Simulation summary

With r2SCAN, we obtain for Ta5Nb [P4/mmm] (remark: without LO-TO splitting) an ω<sub>max</sub>(Γ) of 191 cm^-1.
Measurements on unstrained SnS2 (P-3m1) find a smallest direct gap of 2.88 eV (optical measurement). With LDA, we obtain for berndtite (stannic sulfide) [P-3m1] (-2% uniaxial strain along [1-100]) a theoretical minimum direct band gap of 1.722 eV.
With HSEsol+SOC, we obtain for SrCaCdTeO<sub>6</sub> [Cm] (on the lattice of SrCaMgTeO6) a theoretical minimum direct band gap of 4.344 eV.
Calculations on CaMgTi2O6 [R3] with PET-OMAD-S (machine-learned potential) yield an arithmetic mean of the Voigt and Reuss shear moduli of 79.03 GPa, a polycrystalline Young's modulus (Hill) of 202.5 GPa, a highest Gamma-point phonon wavenumber of the calculated cell of 725.8 cm^-1, an energy of mixing ΔE<sub>mix</sub> (reference states: MgTiO<sub>3</sub> and CaTiO<sub>3</sub>, both in space group R-3) of 5.978 meV/atom, a Poisson's ratio (Hill) of 0.281 and a longitudinal wave speed c<sub>L</sub> in a polycrystal of 8.185 km s⁻¹.
With r2SCAN, we obtain for Mg<sub>2</sub>BN<sub>2</sub>Br [C2/c] a mean atomic volume of 15.4 Å³ per atom.
With PET-OMat-S+D3(BJ) (machine-learned potential), we obtain for PS<sub>2</sub> [C2/m] a min. optical phonon freq. at Γ (imag. as negative) of -179.6 cm^-1.
Calculations on SrTe<sub>2</sub> [C2/c] with PBEsol yield a mean atomic volume of 35.0 Å³ per atom.
With r2SCAN, we obtain for Zr<sub>4</sub>TiNb<sub>3</sub>Ge<sub>4</sub> [I-42m] (remark: doubtful) an energy of mixing ΔE<sub>mix</sub> (reference states: ZrTiGe and ZrNbGe, both in space group P4/nmm) of -1.864 meV/atom.
With LDA, we obtain for Na<sub>2</sub>HgSiS<sub>4</sub> [I-42m] a formation energy from the elements of -0.85 eV/atom.
Calculations on ordered Hf<sub>0.75</sub>Zr<sub>0.25</sub>N [Pmmm] with AM05 yield a mean atomic volume of 11.5 Å³ per atom.
With r2SCAN, we obtain for Li<sub>2</sub>CdSiSeS<sub>2</sub>Te [P1] a mass per unit volume of 3.744 g cm⁻³, a mean nearest-neighbor separation of 2.329 angstrom, a cell parameter a of 5.706 angstrom, a b of 5.751 angstrom, a c-axis lattice parameter of 6.943 angstrom and an average distance d<sub>avg</sub> from Se to the 4 nearest atoms of 2.525 angstrom.
With MS-B86bl, we obtain for Sr<sub>2</sub>NiO<sub>2</sub>F<sub>2</sub> [I4/mmm] a magnetic moment of 0.14 μB per atom.
Calculations on KGaGeS<sub>4</sub> [I-4] with PBEsol yield a K<sub>0</sub> of 23 GPa.
With SOGGA, we obtain for CoCuPt<sub>8</sub> [Cmmm] (remark: doubtful: it includes the strain energy of another functional's geometry) a formation energy from the elements of -0.01 eV/atom.
Calculations on wurtzite beryllium telluride (+0.75% biaxial strain in the (11-20) plane) with HSE06 yield a mean atomic volume of 22.6 Å³ per atom.
Calculations on ordered Ta<sub>0.5</sub>Nb<sub>2.5</sub>Fe [I4/mmm] with HSE06 (remark: without LO-TO splitting) yield an ω<sub>max</sub>(Γ) of 240 cm^-1.